When In6GaAs3Sb4 in Cm is calculated with r2SCAN, the mean atomic volume is 31.3 Å^3/atom. When nickel in No. 225 is calculated with PBEsol, the mean atomic volume is 10.4 Å^3/atom. When it is measured, the volume is 10.94 Å³/atom (293 K, diffraction).